Computed values

When MgCdZn₂Te₄ (No. 121) is calculated with PET-OMAD-S (machine-learned potential), the V/N is 30.8 Å3/atom.
When MgYAu2Zn2 (P-3m1) is calculated with r2SCAN+D3(BJ)-ATM+SOC, the V/N is 18.5 Å3/atom.
We ran PBEsol on CsTe (No. 55) and found that its V/N is 42.7 Å3/atom.
When CuGaS2 (I-42d) is measured, the volume is 18.75 Å³/atom (diffraction). We ran r²SCAN on chalcopyrite CuGaS2 (I-42d) and found that its V/N is 18.6 Å3/atom.
When Ag₂HgSnS₂Se₂ (No. 42) is calculated with optPBE-vdW, the V/N is 27.6 Å3/atom.
When Fe2AlB2 (Cmmm) is measured, the volume is 9.28 Å³/atom (diffraction). We ran PBEsol on Fe₂AlB₂ MAB phase and found that its V/N is 8.9 Å3/atom.
Experimentally, unstrained KTe (P63/mmc) has a volume of 42.70 Å³/atom (diffraction). We ran r2SCAN+D3(BJ) on KTe (Pbam) (-1.6% biaxial strain in the (001) plane) and found that its V/N is 33.8 Å3/atom.
When Cs₂ZnCl₅ (No. 123) is calculated with HSE03, the V/N is 33.2 Å3/atom.
When SrSnF₆ (No. 149) is calculated with MS0, the V/N is 17.4 Å3/atom.
When Zn₄SnSiO₈ (No. 82) is calculated with PBEsol, the V/N is 12.3 Å3/atom.
As measured, AlTaO4 (C2/m) has a volume of 11.73 Å³/atom (diffraction). We ran r²SCAN on AlTaO4 (Cmmm) and found that its V/N is 10.3 Å3/atom.
When Ta₄Au (No. 87) (-1% biaxial strain parallel to (110)) is calculated with HSE06, the V/N is 17.8 Å3/atom.